crystal & symmetry & case & method & formation energy [eV per atom] & expt. \\
\hline
Hg$_2$Ge$_2$AsP$_3$ & C2 & - & DFT-HSE06 & -0.02 & - \\
Zr9C4O2 & C2/m & - & DFT-r2SCAN & -1.31 & - \\
Ni$_2$BaGe$_2$ & I4/mmm & - & DFT-r2SCAN & -0.49 & - \\
TiHf$_3$Pb$_4$O$_{12}$ & Pm & - & DFT-r2SCAN & -2.70 & - \\
rhombohedral neodymium aluminate & - & - & DFT-r2SCAN & -3.60 & formation enthalpy = -1794.1 kJ/mol (perovskite, 298 K) \\
rock-salt lanthanum monoxide & Fm$\bar{3}$m & - & DFT-r2SCAN & -3.06 & - \\
Sr$_8$Sb$_5$I & I$\bar{4}$ & - & r2SCAN+rVV10 & -1.38 & - \\
Li3BN2 & P42/mnm & - & DFT-r2SCAN & -0.96 & formation enthalpy = -534.5 kJ/mol, or -0.9233 eV/atom (high-temperature oxide melt drop solution calorimetry) \\
Mo8Cr & I4/mmm & - & r2SCAN+rVV10 & 0.06 & - \\
CoFe$_2$Lu & R$\bar{3}$m & - & DFT-r2SCAN & -0.14 & - \\
Ga$_3$AsTeSe$_2$ & Cm & - & r2SCAN+rVV10 & -0.53 & - \\
NbZrO$_4$F & Cc & - & DFT-r2SCAN & -3.34 & - \\
SrCu2SiSe4 & I222 & - & r2SCANh & -0.90 & - \\
Pd3Ga & I4/mmm & - & DFT-r2SCAN & -0.47 & - \\
AuNb$_4$ & Fmmm & - & DFT-r2SCAN & -0.08 & - \\
Zn$_7$MgSi$_8$Sb$_4$As$_{12}$ & P1 & - & r2SCANh & -0.23 & - \\
wurtz-kesterite ZnAg$_2$SiS$_4$ & - & - & r2SCAN+rVV10 & -0.61 & - \\
PbPt7(SO4)8 & P-1 & - & DFT-HSE06 & -1.01 & - \\
half-Heusler BiAuCa & - & - & r2SCANh & -0.83 & - \\
Mg$_2$O$_3$H$_2$ & P$\bar{3}$m1 & - & r2SCAN+rVV10 & -2.20 & - \\
Hf4NbC5 & R-3m & - & DFT-r2SCAN & -1.02 & - \\
Pd$_6$MnMg$_2$ & P4$_2$/mnm & - & DFT-r2SCAN & -0.52 & - \\
trigonal dititanium carbide & R$\bar{3}$m & - & DFT-r2SCAN & -0.73 & - \\
Mg16S15Cl & I-43m & - & r2SCANh & -1.61 & - \\
AlFeTb & Amm2 & - & DFT-r2SCAN & -0.28 & - \\
WAl$_6$Lu$_{17}$O$_{36}$ & P1 & - & PBE0 & -3.43 & - \\
hexagonal nickel selenide & - & spin-paired calculation & r2SCAN+rVV10 & -0.28 & NiSe (phase not stated): formation enthalpy = -14.7 kcal/mol (precipitated) \\
La$_3$Sb$_2$Te & Immm & - & DFT-PBEsol & -1.41 & - \\
monoclinic Bi7AlV24O72 & C2, No. 5 & - & DFT-r2SCAN & -2.30 & - \\
Ti3NiZn2 & P-3m1 & - & r2SCAN+rVV10 & -0.25 & - \\
Zn$_3$Co & I4/mmm & spin-paired calculation & DFT-r2SCAN & 0.03 & - \\
VAg$_{24}$Sb$_7$S$_{32}$ & Cm & - & r2SCANh & -0.25 & - \\